zircon-type gadolinium orthovanadate (-2% biaxial strain in the (001) plane) was studied in GGA-PBE, where its cell length a equals 7.134 Å, its length of lattice vector c equals 6.457 Å, its ρ<sub>calc</sub> equals 5.501 g/cm3, its average distance from each atom to its closest neighbor equals 1.817 Å, its shortest O–neighbor distance in the first coordination shell equals 1.718 Å and its largest O–ligand distance in the first coordination shell equals 1.718 Å. In experiments on unstrained GdVO4 (I41/amd), the density is 5.47 g/cm³ (single crystal). In experiments on unstrained GdVO4 (ZrSiO4 type, I41/amd), a = 7.18, c = 6.3 Å.
Within GGA-PBEsol, hexagonal HfV [#187] (at 10 GPa) is found to have a cell length a of 2.939 Å, a length of lattice vector c of 4.446 Å, a ρ<sub>calc</sub> of 11.46 g/cm3, an average distance from each atom to its closest neighbor of 2.797 Å, a shortest V–neighbor distance in the first coordination shell of 2.797 Å and a largest V–ligand distance in the first coordination shell of 2.939 Å.
Within GGA-PBEsol, cubic Laves phase YIr<sub>2</sub> is found to have a cell length a of 7.493 Å, a ρ<sub>calc</sub> of 14.94 g/cm3, an average distance from each atom to its closest neighbor of 2.802 Å, a shortest Y–neighbor distance in the first coordination shell of 3.107 Å and a largest Y–ligand distance in the first coordination shell of 3.245 Å. Experimentally, YIr2 (Fd-3m) has a = 7.524 Å (diffraction).
Within PBE+D3(BJ), tetragonal PbSnO<sub>2</sub> [#99] is found to have a cell length a of 3.919 Å, a length of lattice vector c of 4.859 Å, a ρ<sub>calc</sub> of 7.966 g/cm3 and an average distance from each atom to its closest neighbor of 2.256 Å.